Calculated properties

wurtzite GaSb was studied in PBE, where its volume per atom equals 30.0 Å³ per atom.

orthorhombic BaTiO$_3$ (Amm2) (biaxially strained by +3% in the (001) plane) was studied in GW (G0W0 from PBE), where its calculated lowest direct bandgap equals 3.931 eV. As measured, unstrained BaTiO3 (tetragonal, P4mm) has a smallest direct gap of 3.05 eV (single crystal, 298 K, from k^2 extrapolation, optical absorption edge).

orthorhombic InGaAlP$_3$ (Imm2) was studied in GW (G0W0 from PBE), where its calculated lowest direct bandgap equals 2.278 eV.

Ba1 Hf2 O6 Sr1 (No. 123) was studied in PBEsol, where its volume per atom equals 14.1 Å³ per atom.

rhombohedral Pb$_2$CGe (R3m) was studied in PBEsol, where its volume per atom equals 24.7 Å³ per atom.

marcasite-type NiSb$_2$ was studied in PET-MAD-S 1.6 (machine-learned potential) (remark: without LO-TO splitting), where its maximum zone-center phonon frequency (no LO-TO splitting) equals 238 cm-1.

orthorhombic K$_2$MgFeF$_6$ (Cmmm) was studied in r2SCAN, where its largest atomic spin magnetic moment equals 3.710 μB.

Y2O3 (P-3m1) (on the lattice of La2O3) was studied in CHGNet 0.3.0 (machine-learned potential) (remark: without LO-TO splitting), where its maximum zone-center phonon frequency (no LO-TO splitting) equals 416 cm-1. Experiment gives unstrained Y2O3 (Ia-3) a highest zone-centre phonon of 592 cm⁻¹ (powder, Raman).

Within PBE0@PBE, tetragonal HfZrSi$_2$O$_8$ (I-4m2) is found to have a calculated lowest direct bandgap of 7.960 eV.

Gd5Re2B2C5 (Cmmm) was studied in PBE+U, where its largest atomic spin magnetic moment equals 6.890 μB.

Within PBE, Sn2SSe3 (C2) (remark: doubtful: it relaxed to a cell whose proportions differ from the given one's by over 8%) is found to have an electron effective mass of 0.30 m₀.

Within SevenNet-0 (machine-learned potential), monoclinic FeOsBi$_2$I$_2$ (P2/m) (biaxially strained by -1.5% in the (100) plane) is found to have a total energy per atom referenced to zero strain of 1.187 meV per atom and a mean biaxial stress (tension positive) of -0.475 GPa.

orthorhombic AgInAsCl (I2$_1$2$_1$2$_1$) was studied in PET-OMat-S (machine-learned potential) (remark: without LO-TO splitting), where its maximum zone-center phonon frequency (no LO-TO splitting) equals 239 cm-1.

Within PBE, Ga2TeSe (Fmmm) (+1% biaxial strain in the (001) plane, other dimensions held) is found to have a mean distance to the closest neighbouring atom of 2.736 Å, a shortest Ga–neighbor distance in the first coordination shell of 2.477 Å and a longest Ga bond length in the first coordination shell of 3.438 Å.

L12 LaSn3 (Pm-3m) was studied in PBE (remark: doubtful), where its mean Fermi speed equals 5.940 10⁵ m/s.

Within PBE, orthorhombic TmDyFe$_4$Ni$_6$ (Pmmm) is found to have a volume per atom of 13.9 Å³ per atom.